| crystal | space group | theory | calculated energy gap [eV] | measured |
|---|---|---|---|---|
| Fe$_2$Mo$_3$O$_8$ | Cmc2$_1$ | HSE | 1.95 | Fe2Mo3O8 (polar hexagonal A2Mo3O8 (kamiokite type), P63mc): band gap = 1.0 eV (single crystal, optical transmittance) |
| Ba$_2$GeS$_4$ | Ama2 | HSE | 3.69 | - |